- KHg2AlS4 (I222), P = 0.5 GPa: SevenNet-l3i5 (machine-learned potential) mean atomic volume 27.0 A^3/atom
- LaYTe2F2 (P2/m): CAM-B3LYP+SOC mean atomic volume 27.0 A^3/atom
- L12 lanthanum tristannide: PET-OMat-S (machine-learned potential) mean atomic volume 27.9 A^3/atom; vs lab value: volume = 27.17 Å³/atom (diffraction)
- Ba2ZrFeO6 (Fm-3m): HSE06 hybrid DFT mean atomic volume 13.4 A^3/atom
- RbK2LaBr6 (R3), (0001) biaxial strain, ε = -0.5%: r2SCAN meta-GGA mean atomic volume 41.6 A^3/atom
- HgCd4S2Se3 (R3m): r2SCAN meta-GGA mean atomic volume 27.6 A^3/atom
- half-Heusler HfPtGe, P = 15 GPa: PET-OMat-S (machine-learned potential) mean atomic volume 18.0 A^3/atom
- ZnS (zinc(II) sulfide) (P3m1), (11-20) biaxial strain, ε = -1%: r2SCAN meta-GGA mean atomic volume 19.3 A^3/atom; vs lab value: unstrained ZnS (10-layer polytype, P63mc): volume = 19.76 Å³/atom (diffraction)
- Ta2NbV2 (Amm2): HSE12 (remark: doubtful: it relaxed to a cell whose proportions differ from the given one's by over 8%) mean atomic volume 16.2 A^3/atom
- ordered LiCl0.5Br0.5 (I-42d): r2SCAN+D3(BJ)-ATM mean atomic volume 22.1 A^3/atom
- TaHfC2 (R3m): SevenNet-0 (machine-learned potential) mean atomic volume 12.1 A^3/atom
- FrCsKLaI6 (F-43m): r2SCAN+D3(BJ) mean atomic volume 53.0 A^3/atom
- ScInS2 (P63/mmc), -1.5% biaxial strain in the (0001) plane: DFT (PBEsol) mean atomic volume 20.9 A^3/atom
- BaMgPdZn (Cm): HSE12s mean atomic volume 27.1 A^3/atom
- L12 Pt3In (Pm-3m), -0.8% biaxial strain in the (111) plane: r2SCAN meta-GGA mean atomic volume 16.0 A^3/atom; vs lab value: unstrained Pt3In (Pm-3m): volume = 15.86 Å³/atom (diffraction)
- Cs3Ag2I (P4/mmm): HSE06 hybrid DFT mean atomic volume 48.9 A^3/atom
- Pb4SnS3TeSe (Imm2): DFT-LDA mean atomic volume 26.8 A^3/atom
- CoNi7 (Fm-3m): HSE06 hybrid DFT (remark: doubtful) mean atomic volume 11.0 A^3/atom
- SrCdSi (I-4m2): HSE12s mean atomic volume 27.0 A^3/atom
- Rb2NaHgF6 (Fm-3m): PET-MAD-S 1.6 (machine-learned potential) mean atomic volume 16.9 A^3/atom
- Sr2PdPtGe6 (Amm2): HSE06 hybrid DFT mean atomic volume 20.6 A^3/atom
- NbRhGe (F-43m), +1% [110] uniaxial strain: DFT (PBEsol) mean atomic volume 17.2 A^3/atom
- CsKAuBi (Ama2): r2SCAN meta-GGA mean atomic volume 40.6 A^3/atom
- B2PAs (P-4m2), (100) biaxial strain, ε = -0.75%: optB86b-vdW mean atomic volume 12.6 A^3/atom